| Formula | Symmetry | Case | Functional | Result | measured |
|---|---|---|---|---|---|
| Ba3UO6 | R-3 | - | GGA-PBE | formation energy -3.1 eV per atom | Ba3UO6 (phase not stated): formation enthalpy -3210.4 kJ/mol (298.15 K, solution calorimetry) |
| ammonium chloride | R3m | - | GGA-PBE | volume 13 Å³ per atom | - |
| cadmium aluminum selenide | Pc | - | HSEsol | theoretical least direct gap 3.04 eV; density 4.53 g/cm³; energy above competing phases -10 meV/atom | CdAl2Se4 (I-4): band gap 3.08 eV (13 K, optical energy gap); CdAl2Se4 (tetragonal, chalcopyrite type, I-4): density 4.54 g/cm³ (calculated from X-ray cell) |
| GeBrCl | C2/m | - | HSE | theoretical least direct gap 3.27 eV | - |
| antiperovskite La3SnC | - | - | BEEF-vdW | formation energy -0.5 eV per atom | - |
| Tb2Mg7Ru | P4/mmm | - | GGA-PBEsol | volume 23 Å³ per atom | - |
| cesium titanium(IV) iodide | P-3m1 | - | rev-vdW-DF2 | volume 41 Å³ per atom | - |
| VNiB3 | Cmcm | - | r²SCAN | density 6.02 g/cm³; energy above competing phases -5 meV/atom; cohesive energy 6.15 eV/atom; states at Fermi level 0.37 per eV per atom | - |
| Mn2ZrSe4 | Cmmm | - | r²SCAN+rVV10 | formation energy -1.2 eV per atom | - |
| Ta2NbS6 | P-31m | - | r²SCAN+rVV10 | formation energy -1.2 eV per atom | - |
| NiWN2 | P63/mmc | - | r²SCAN | largest atomic moment 1.51 μB; size of the spin polarisation at Fermi level 0.0 %; lead of parallel spins over the best other order -31.8 meV per magnetic atom | - |
| TaCo3H | P63/mmc | - | r²SCAN | formation energy -0.1 eV per atom | - |
| Mn2CH2 | P-3m1 | - | r²SCAN | net magnetic moment 1.0 μB per atom | - |
| K2LiVO4 | C2/m | - | GGA-PBE | density 2.62 g/cm³; energy above competing phases -25 meV/atom; cohesive energy 4.92 eV/atom | - |
| potassium tin tribromide | P213 | - | r²SCAN | bulk modulus 11 GPa | - |
| lambda-manganese dioxide | - | compare: structure | BEEF-vdW | formation energy in BEEF-vdW -1.649 eV per atom; spread of the formation energy over BEEF-vdW's ensemble 0.231 eV per atom; spread of the energy above the lower structure in its try's report 71 meV per atom; share of the ensemble in which it lies below the lower structure in its try's report 27 % | MnO2 (β, P42/mnm): formation enthalpy -520 kJ/mol, or -1.796 eV/atom (298.15 K) |
| La2CoGe3 | P6/mmm | - | GGA-PBE | shear modulus 52.7 GPa; Young's modulus 129 GPa | - |
| LaRh3TlS2 | R-3m | - | GGA-PBE | theoretical band gap 0.0 eV | - |
| ferric phosphate | Pc | - | r²SCAN+U | formation energy -2.2 eV per atom | FePO4 (phase not stated): formation enthalpy -299.6 kcal/mol (298 K) |
| Re3Pt | P63/mmc | - | r²SCAN | shear modulus 222 GPa; Young's modulus 550 GPa | - |
| CrThS3 | Pnma | - | GGA-PBEsol | density 6.66 g/cm³; states at Fermi level 0.16 per eV per atom | - |
| CsRb2Bi | Fm-3m | - | mBJ | theoretical excess of the least direct gap over the band gap in mBJ 0.12 eV | - |
| lithium orthoantimonate | C2/c | - | HSE | theoretical band gap 5.0 eV | - |
| Sr2CaAsN | Imma | - | r²SCAN+rVV10 | formation energy -1.2 eV per atom | - |